| Compound | Space group | System | Theory | Remark | Result | observed |
|---|---|---|---|---|---|---|
| ordered Ta0.5Nb0.5WSi4 | Cmm2, orthorhombic | - | DFT-PBEsol | - | volume 13.9 Å³/atom | - |
| RuNiSi4 | P4/mmm, tetragonal | (101)-oriented surface, thickness t = 6.4 Å | DFT-r2SCAN | - | surface energy 1.20 J/m2 | - |
| PtMn | P4/mmm, tetragonal | - | DFT-PBE | - | density of states within about 0.4 eV of the Fermi level 0.523 states/eV per atom; largest spin moment on one atom 3.636 μB | ordered moment = 4.3 μB (powder, for Mn, 295 K, neutron diffraction) |
| ordered SrSe0.75S0.25 | Pm-3m, cubic | - | r2SCAN+D3(BJ) | - | volume 29.6 Å³/atom | - |
| PtGe2 | Pnnm, orthorhombic | (010)-oriented surface, thickness t = 9.4 Å | rSCAN | doubtful: it includes the strain energy of another functional's geometry | surface energy 1.17 J/m2 | - |
| Co3Fe2Ni | Pmm2 | (110) surface, 4.0 Å film | PET-OMat-S (machine-learned potential) | - | surface energy 2.06 J/m2 | - |
| Li3Ag | P63/mmc, hexagonal | - | DFT-PBE | - | density of states within about 0.4 eV of the Fermi level 0.350 states/eV per atom | - |
| BaSr3O4 | Pm-3m | - | DFT-PBE | - | volume 18.8 Å³/atom | - |
| ordered SnS1.5Se0.5 | P3m1, trigonal | chlorine-on-sulfur substitution (site 3 of 3), 1-in-12 replacement | PBE+D3(BJ) | - | lattice constant a 3.732 Å; lattice constant c 11.71 Å; mean distance from the doped site to its 3 nearest neighbours 2.765 Å; change in volume per atom 1.036 % | - |
| Zr3InN4 | Pm-3m | - | PET-MAD-S 1.6 (machine-learned potential) | - | transverse speed of sound in a polycrystal 3.934 km/s; elastic Debye temperature 563.9 K | - |
| SiO2 | Pna21, orthorhombic | (100)-oriented surface, thickness t = 5.1 Å | DFT-PBEsol | - | electron affinity 2.79 eV | SiO2 (phase not stated): electron affinity = 0.9 eV |
| ordered MoGe0.5Si1.5 | Amm2, orthorhombic | - | DFT-PBEsol | - | formation energy -0.49 eV/atom | - |
| ZnSiP2 | R3m, rhombohedral | - | DFT-PBEsol | - | density of states within about 0.2 eV of the Fermi level 0.146 states/eV per atom | - |
| zinc-blende HfC | F-43m | (110) surface, 10.6 Å film | DFT-PBEsol | - | ionization potential 3.21 eV | - |
| τ-Ni23B6 | - | - | optB88-vdW | doubtful | density of states within about 0.4 eV of the Fermi level 1.067 states/eV per atom; spin polarisation near the Fermi level -14.73 % | - |
| Mg2Zn | P-62m | (10-10) surface, 13.9 Å film | DFT-PBE | - | work function 3.52 eV | - |
| Al3InP2Sb2 | Cm | (010) surface, 6.3 Å film | DFT-PBEsol | - | ionization potential 5.07 eV | - |
| Hf2ZrS4Se2 | C2/m, monoclinic | 2D form, layer count 1 | HSE06@PBE | - | electron affinity 4.68 eV | - |
| PdAuSn8 | C222, orthorhombic | (010)-oriented surface, thickness t = 5.8 Å | DFT-r2SCAN | - | work function 4.25 eV | - |
| SnSi2Ge3 | P3m1, trigonal | boron-on-silicon substitution (site 1 of 2), with 5.56% boron | DFT (LDA) | - | lattice constant a 3.980 Å; lattice constant c 9.872 Å; mean distance from the doped site to its 4 nearest neighbours 2.140 Å; change in volume per atom -1.754 % | - |
| Os | P63/mmc, hexagonal | (10-11)-oriented surface, thickness t = 12.5 Å | revPBE | doubtful: it includes the strain energy of another functional's geometry | surface energy 3.33 J/m2 | - |
| As | Cmce, orthorhombic | 2D form, 5-layer-thick film | rev-vdW-DF2 | - | calculated band gap 0.00 eV | bulk As (black arsenic, Cmce): band gap = 0.3 eV (direct, bulk) |
| TiS | P-6m2 | (11-20) surface, 9.7 Å film | PET-OMat-S (machine-learned potential) | - | surface energy 1.43 J/m2 | - |
| alpha-Mg3Bi2 | P-3m1, trigonal | antimony-on-magnesium substitution (6-fold site), 1-in-18 replacement | DFT (LDA) | doubtful: it includes the strain energy of another functional's geometry | substitution energy 1.21 eV | - |
| YCd4SbS2O2 | P4/mmm, tetragonal | - | MACE-MPA-0 (machine-learned potential) | - | volume 22.0 Å³/atom | - |
| TaMoS4 | - | 2D form | DFT-PBE | - | lattice constant a 3.276 Å; lattice constant b 5.685 Å; height between the outermost atoms 3.122 Å | - |
| LaGdY10 | Cm, monoclinic | - | DFT-PBEsol | - | formation energy 0.01 eV/atom | - |
| VNbO4 | Pmma, orthorhombic | - | DFT (LDA) | - | calculated band gap 0.00 eV | - |
| ordered WS0.5Se1.5 | P3m1, trigonal | iron-on-tungsten substitution (next to 6 Se), with 25% iron | rev-vdW-DF2 | doubtful: the moment doesn't fit the electron count, so bands are partly filled on this k-mesh | net spin moment of the cell 1.407 μB; largest spin moment on one atom 1.445 μB | - |
| ordered Si0.5Sn0.5 | P3m1, trigonal | neutral vacancy on the tin sublattice (site 1 of 3), 24-atom simulation cell | DFT-PBE | doubtful: the moment doesn't fit the electron count, so bands are partly filled on this k-mesh | net spin moment of the cell 0.505 μB; largest spin moment on one atom 0.126 μB | - |
| MoP2 | Cmc21 | (010) surface, 11.1 Å film | vdW-DF2 | doubtful: it includes the strain energy of another functional's geometry | surface energy 0.98 J/m2 | - |
| Na2ZnHfO4 | C2/m | - | DFT-PBEsol | - | volume 11.5 Å³/atom | - |